Simulation summary

Ba-In compound Ba5In (space group P4/mmm, #123), (100) biaxial strain, ε = +1.2% by rev-vdW-DF2 → density of states within about 0.2 eV of the Fermi energy 1.474 states/eV per atom
ZrTiGe2O8 (space group I-4, #82) by r2SCAN+D3(BJ)-ATM (remark: doubtful: it includes the strain energy of another functional's geometry) → mixing enthalpy with respect to I41/a ZrGeO4 and I41/a TiGeO4 18.10 meV atom⁻¹
hcp Co (space group P63/mmc) by PET-OMat-S (machine-learned potential) → softest optical mode frequency at q = 0 (negative if unstable) 154.1 1/cm
β-AgAlO2, (001) biaxial strain, ε = -3.6% by PBEsol (remark: doubtful) → static k value 9.4
W-Co-Cu compound W2Co3Cu (space group R-3m, #166) by SevenNet-l3i5 (machine-learned potential) → elastic constant C44 114.2 GPa, ν_VRH 0.304, polycrystalline longitudinal sound velocity 5.788 km s⁻¹, polycrystalline shear wave velocity 3.070 km s⁻¹, Debye temperature from elastic wave velocities 441.0 K
Ga4SbPBi2 (space group I-4, #82) by HSE06 → formation enthalpy -0.17 eV/atom
Ba-Sr-Mg compound BaSrMg4 (space group F-43m, #216) by r2SCAN+D3(BJ) (remark: doubtful: it includes the strain energy of another functional's geometry) → formation enthalpy -0.09 eV/atom
Cu-Au-Sn compound CuAuSn (space group I4/mmm, #139), (001) biaxial strain, ε = +1.5% by PET-OMAD-S (machine-learned potential) (remark: without LO-TO splitting) → maximum zone-center phonon frequency (no LO-TO splitting) 179 1/cm
SrCa3Mg6Ga2 (space group R3m) by HSE06 → average volume per atom 26.9 Å³ per atom
cubic perovskite BaZrO3 by GW (G0W0@HSE06) → calculated lowest direct bandgap 5.461 eV; vs expt.: smallest direct gap 4.86 eV (cubic perovskite, UV-visible transmittance)
Sr3Ca3GeO8 (space group C2/m, #12), +3% equibiaxial strain in (001), other strain components zero by r2SCAN+D3(BJ) → energy relative to the unstrained structure 21.04 meV atom⁻¹, mean biaxial stress (tension positive) 6.806 GPa
Co-Pd-Ni compound Co3PdNi8 (space group C2/m, #12) by r²SCAN → magnetization M 1.00 μB per atom
Zr2N2O (space group I4/mmm, #139) by r²SCAN → softest optical mode frequency at q = 0 (negative if unstable) 168.2 1/cm, directionally averaged lattice thermal conductivity κL at 300 K 24.85 W/m-K, lattice thermal conductivity perpendicular to the c axis at 300 K 28.90 W/m-K, κL,c(300 K) 16.75 W/m-K, isotropic average of the lattice thermal conductivity tensor at 300 K in the absence of isotopic disorder 25.24 W/m-K
CaZn2In (space group P4/mmm) by vdW-DF-cx → softest optical mode frequency at q = 0 (negative if unstable) 91.01 1/cm
nickel silicide (NiSi) (space group Pmmn, #59) by WC → density of states within about 0.2 eV of the Fermi energy 0.233 states/eV per atom, mean magnitude of the group velocity on the Fermi surface 4.614 10⁵ m/s
tin bismuth sulfide (SnBi4S7) (space group P-3m1, #164) by LDA → softest optical mode frequency at q = 0 (negative if unstable) 20.83 1/cm
Ti4Pt4In2BiSb (space group I-4, #82), uniaxially strained by +3% along [110] by r2SCAN+D3(BJ)-ATM → calculated electronic band gap 0.81 eV
Hf-Pd-Al compound HfPd2Al (space group P6_3/mmc, #194) by PBEsol → density 10.52 g/cm3, mean NN distance 2.623 Å, unit cell dimension a 4.249 Å, unit cell dimension c 8.444 Å, min. NN distance for Pd 2.559 Å
V-Pd compound VPd7 (space group I4/mmm, #139), uniaxially strained by +2% along [110] by optB88-vdW → calculated electronic band gap 0.00 eV
Cu2HgSnSe3Te (space group Cm), -1.5% biaxial strain in the (010) plane by HSE06 (remark: doubtful) → calculated electronic band gap 0.33 eV
CGe3Si6 (space group Imm2) by PBEsol → isotropic shear modulus μ (Hill approximation) 61.00 GPa, E_Hill 150.9 GPa, ν_VRH 0.237, empirical Vickers hardness estimate 9.211 GPa, polycrystalline longitudinal sound velocity 7.080 km s⁻¹, polycrystalline shear wave velocity 4.159 km s⁻¹
magnesium chromium oxide (MgCrO2) (space group P4/mmm, #123) by LDA (remark: not the ground state) → calculated electronic band gap 0.00 eV
SiGe (space group Imm2, #44), (001) biaxial strain, ε = -0.8% by LDA → average volume per atom 21.9 Å³ per atom
titanium selenide (Ti2Se3) (space group R-3c, #167) by MACE-MPA-0 (machine-learned potential) (remark: without LO-TO splitting) → maximum zone-center phonon frequency (no LO-TO splitting) 201 1/cm